| Crystal | Space group | Case | Theory | Remark | Theoretical electronic band gap [eV] | experiment |
|---|---|---|---|---|---|---|
| CdP2 | I4122 | on the lattice of CdAs2 | r2SCAN meta-GGA | - | 0.58 | unstrained CdP2 (P43212): band gap 2.06 eV (single crystal, 300 K) |
| Ba$_2$TiSnO$_6$ | #123 | - | HSE06 hybrid DFT | - | 3.89 | - |
| L12 TiCo3 | Pm-3m | - | DFT-LDA | - | 0.00 | - |
| LiRuIn2 | Fm-3m | +4.5% biaxial strain in the (110) plane | WC | - | 0.00 | - |
| LaMnSi$_2$ | #63 | +2% biaxial strain parallel to (010) | DFT (PBEsol) | - | 0.00 | - |
| CuGaSSe | #9 | under 2 GPa pressure | RPBE | - | 0.76 | CuGaSSe (I-42d) at ambient pressure: optical gap 1.92 eV (temperature not clearly stated, probably 77 K, absorption) |
| lead ferrotantalate (Pb$_2$FeTaO$_6$) | #123 | +0.8% biaxial strain parallel to (001) | r2SCAN meta-GGA | not the ground state | 0.00 | - |
| Ca$_4$Al$_2$TaNbO$_{12}$ | #139 | - | HSE06@PBE | - | 3.31 | - |
| fluorite-type tin(IV) oxide | - | - | AM05 | doubtful: the gap is so narrow that the bands may be crossed or inverted | 0.09 | SnO2 (P42/mnm): band gap 3.64 eV |
| CdMnSe2 | Cm | +1.6% biaxial strain in the (010) plane, other dimensions held | DFT (PBEsol) | - | 0.87 | - |
| FeNiAsCl | Pmm2 | - | DFT (PBEsol) | not the ground state | 0.00 | - |
| Ge$_2$SSe | - | atomically thin sheet | DFT (PBEsol) | - | 1.00 | - |
| AgCu$_3$Ni$_2$Sn$_2$ | #38 | - | optB86b-vdW | - | 0.00 | - |
| Na$_2$La$_2$Si$_3$O$_{10}$ | #139 | -2.4% (001) biaxial strain, out-of-plane dimension fixed | r2SCAN+D3(BJ) | - | 2.97 | - |
| Pd$_4$Se | #114 | +1.5% strain along [001], no Poisson relaxation | r2SCAN meta-GGA | - | 0.00 | unstrained Pd4Se (P-421c): band gap 0 eV (a metal, no gap) |
| Sr$_2$PbTiO$_6$ | #99 | - | GLLB-SC | - | 2.24 | - |
| GaAl$_2$As$_3$ | #44 | under 3 GPa pressure | HSE06@PBE | - | 2.00 | - |
| BaSrHfTiO$_6$ | #216 | +1.2% biaxial strain parallel to (110) | DFT (PBE) | - | 2.35 | - |
| MgSnP$_2$ | #156 | - | PBE+D3 | - | 0.00 | - |
| TiWTe$_8$ | #89 | -2.4% biaxial strain parallel to (001) | r2SCAN meta-GGA | - | 0.00 | - |
| zinc-blende CdS | F-43m | - | HSE06+D3(BJ) | - | 2.20 | band gap 2.42 eV (sphalerite, 298 K) |
| W$_3$TaSe$_4$Te$_4$ | #25 | - | optB88-vdW | - | 0.00 | - |
| WMo$_3$S$_8$ | #187 | uniaxially strained by -1.5% along [11$\bar{2}$0] | HSE06@PBE | - | 1.26 | - |
| GaAlN2 | Pmn21 | - | HSE06@PBE | - | 4.28 | - |